DFT results

[r2SCAN meta-GGA] Sc2GaN3 (space group Immm): computed minimum vertical band gap = 2.103 eV
[HISS] stannite CZGSe (space group I-42m), biaxial ε∥ = +2%, (001) plane: computed minimum vertical band gap = 1.333 eV, energy relative to the unstrained structure = 4.654 meV/atom, mean in-plane stress σ∥ (positive = tensile) = 1.687 GPa; vs lab value: unstrained Cu2ZnGeSe4 (I-4): band gap = 1.38 eV (powder, diffuse reflectance)
[r²SCAN+D3(BJ)] K2PdSe2 (space group Immm): computed minimum vertical band gap = 1.542 eV
[evGW@r²SCAN] ordered MoSe1.5Te0.5 (space group P-6m2): computed minimum vertical band gap = 1.150 eV; vs lab value: MoSe1.5Te0.5 (alloy, P63/mmc): optical gap = 1.42 eV (1 layer, photoluminescence peak)
[HSE06 hybrid DFT] WMo3Te8 (space group Imm2): computed minimum vertical band gap = 1.333 eV
[HSE06 hybrid DFT] CaGa2B2O7 (space group R32): computed minimum vertical band gap = 5.793 eV
[HSE06 hybrid DFT] wolframite-type InVO4 (space group P2/c): computed minimum vertical band gap = 3.039 eV
[rVV10] Sc3BiSeTe5 (space group Cm), biaxial ε∥ = +2%, (100) plane: computed minimum vertical band gap = 0.627 eV
[DD-PBE0] Ag2Pb2Se3 (space group C2/m): computed minimum vertical band gap = 0.884 eV
[DFT-LDA] barium indate (Ba2In2O5) (space group I-42m): computed minimum vertical band gap = 1.784 eV; vs lab value: Ba2In2O5 (Ima2): optical gap = 2.94 eV (at an unstated temperature, by diffuse reflectance spectroscopy, on a polycrystal)
[HSE06 hybrid DFT] LiPbSb (space group P4/nmm): computed minimum vertical band gap = 1.063 eV
[HISS+SOC] Zn2SeTe (space group P3m1): computed minimum vertical band gap = 1.506 eV; vs lab value: ZnSe0.5Te0.5 (alloy, F-43m): band gap = 2.12 eV
[B1WC] magnesium sulphate (MgSO4) (space group I-4): computed minimum vertical band gap = 7.442 eV
[DFT-LDA] Sc2AsPSe8 (space group P1), lattice fixed to that of Au2AsPSe8 (remark: doubtful: the gap is so narrow that the bands may be crossed or inverted): computed minimum vertical band gap = 0.220 eV
[r2SCAN meta-GGA] Li4OBr2 (space group I4/mmm): computed minimum vertical band gap = 5.599 eV
[HSE06 hybrid DFT] strontium germanate (SrGeO3) (space group Pm-3m): computed minimum vertical band gap = 2.805 eV; vs lab value: smallest direct gap = 3.5 eV (cubic perovskite)
[HSE06 hybrid DFT] ordered Ga0.2Al0.8N (space group Imm2), under uniaxial strain of +1% in the [100] direction, other dimensions fixed: computed minimum vertical band gap = 4.458 eV
[M06-2X] t-hafnia, sheared by +3.6% between the [001] and [110] axes: computed minimum vertical band gap = 9.401 eV; vs lab value: unstrained HfO2 (monoclinic, P21/c): smallest direct gap = 5.61 eV (powder, 300 K, diffuse reflectance)
[HSE06 hybrid DFT] BaV2O6 (space group C2/m): computed minimum vertical band gap = 4.443 eV
[DFT-LDA] CsRbAg2S2 (space group P4mm): computed minimum vertical band gap = 0.539 eV
[HSE06 hybrid DFT] zircon-type yttrium orthovanadate, sheared by +3% between the [001] and [100] axes: computed minimum vertical band gap = 4.581 eV, energy relative to the unstrained structure = 1.866 meV/atom, σ_shear = 1.504 GPa; vs lab value: unstrained YVO4 (I41/amd): optical gap = 4.0 eV (approximate absorption edge)
[AM05] RbMg4P2As (space group P4/mmm): computed minimum vertical band gap = 1.414 eV
[TASK] Ag2WS4 (space group I-42m), +2% uniaxial strain along [100]: computed minimum vertical band gap = 1.999 eV
[HSE06 hybrid DFT] InGa2Al3As6 (space group P3m1): computed minimum vertical band gap = 1.365 eV